First-principles data

We ran r2SCAN meta-GGA on Sc3Zr2Si3 in P63/mcm and found that its ρ is 4.24 g cm⁻³, its energy above the convex hull of competing phases is 50 meV/atom, its atomization energy per atom is 5.48 eV/atom and its DOS(E_F) is 0.83 per eV per atom.

When trigonal Tl2GeF6 (thallium hexafluorogermanate) in P-3m1 is calculated with r2SCAN meta-GGA, the m_e* is 0.59 m_e.

We ran PBEsol, for the best-conducting or the mean polarisation on Lu2NiIr in Fm-3m (wavelength: 633, thickness: 10) (remark: above a zero of ε1 at 2.17 eV that is too damped to count) and found that its lowest plasmon resonance energy (max-conductivity or avg. polarization) is 11.73 eV.

When hexagonal Sr4Cu3In2P5 in P-6m2 is calculated with HSE06 hybrid DFT, the calculated minimum direct band gap is 0.92 eV and the ρ is 4.81 g cm⁻³.

When K2NiF4-type barium orthoplumbate is calculated with HSE06 hybrid DFT, the calculated minimum direct band gap is 3.11 eV and the calculated E_g^SOC is 2.42 eV. In the lab, it shows a band gap of 1.7 eV (tetragonal, powder).

When olivine-type Mg2SiS4 is calculated with HSE06 hybrid DFT, the calculated minimum direct band gap is 4.03 eV.

We ran r2SCAN meta-GGA on orthorhombic AlOCl (aluminium oxychloride) in Pca21 and found that its electronic contribution to the dielectric constant is 2.54.

When monoclinic AgBrF4 in C2/m is calculated with r2SCAN+rVV10, the E_form is -1.06 eV/atom.